First-principles data

We ran r2SCAN+rVV10 on the Mo-Pt-Ni compound Mo2PtNi (P4/mmm, #123) (remark: doubtful) and found that its density of states within about 0.2 eV of the Fermi level is 0.849 states/eV per atom and its mean Fermi velocity is 3.130 10⁵ m/s.
When GaAl3As2Sb2 (P3m1, #156) is calculated with DFT-LDA (remark: without LO-TO splitting), the highest zone-center phonon frequency is 366 cm-1.
We ran DFT (PBEsol) on Pt3Pd (Pm-3m) (on the lattice of Pt3Ag) and found that its density of states within about 0.2 eV of the Fermi level is 1.881 states/eV per atom, its Drude plasma energy (mean over directions) is 7.559 eV and its resistivity times mean free path, ρλ (mean over directions) is 4.138 10⁻¹⁶ Ω m².
When ScAlN2 (scandium aluminum nitride) (R3m, #160) (external pressure of 4 GPa) is calculated with hybrid DFT (HSE06), the calculated band gap is 4.2 eV.
When Mg3CdSTe3 (R3m, #160) is calculated with PET-OMat-S (machine-learned potential), the lowest optical phonon at the zone centre (negative if imaginary) is 45.36 cm⁻¹.
When half-Heusler MgPtSb is calculated with DFT (PBEsol), the bulk modulus is 103 GPa.
When TiSnO4 (titanium tin oxide) (I-4m2, #119) (biaxially strained by +1.5% in the (001) plane) is calculated with mBEEF, the volume is 13 Å³/atom.
When CsRbGeBr4 (I4mm, #107) (biaxially strained by +2% in the (110) plane) is calculated with GW (G0W0@r2SCAN), the calculated band gap is 2.3 eV.
We ran rMS-RPBEl on Y3O4Br (P4/mmm, #123) and found that its mean electron effective mass is 0.46 m_e.
We ran DFT (r2SCAN) on K2YInO4 (potassium yttrium indium oxide) (P2/m, #10) and found that its formation energy is -2.4 eV/atom.
When Al3GaN4 (P-43m) is calculated with DFT-LDA, the calculated band gap is 3.4 eV. As measured, Al3GaN4 (alloy, P63mc) has a band gap of 5.2 eV (film, doped, 295 K, photoluminescence).
When Sn4CdS3Se2 (I4mm, #107) is calculated with DFT (PBEsol) (remark: without LO-TO splitting), the highest zone-center phonon frequency is 200 cm-1.